{"compound": "CuAlTe2", "space_group": "I-42d", "system": "Ni substituting for Al, 10% Ni", "method": "DFT-r2SCAN", "cell length a [angstrom]": 6.018, "c lattice constant [angstrom]": 11.99, "⟨dNN⟩ (dopant site, 4-fold coordination) [angstrom]": 2.537, "change in cell volume per atom [%]": -0.926}
{"compound": "KB3H8", "space_group": "Cmcm", "method": "DFT-r2SCAN", "remark": "doubtful", "cell length a [angstrom]": 7.186, "expt.": "a = 7.426, b = 8.081, c = 8.196 Å (298 K, diffraction, on the paper's own axes)"}
{"compound": "Ga3La2SnZn4", "space_group": "#115", "system": "point defect Va_{Zn}^{×} (site 3 of 3), 30-atom cell", "method": "DFT-HSE06", "density of states within about 0.4 eV of the Fermi energy [states/eV per atom]": 0.258}
{"compound": "Pb4Sn4Se5STe2", "space_group": "Fmm2", "method": "DFT-r2SCAN", "D_calc [g/cc]": 6.974, "average nearest-neighbor distance ⟨dNN⟩ [angstrom]": 2.965, "cell length a [angstrom]": 8.692, "lattice parameter b [angstrom]": 12.35, "c lattice constant [angstrom]": 17.62, "mean separation ⟨d⟩ between sulfur and its 6 closest neighbors [angstrom]": 2.993}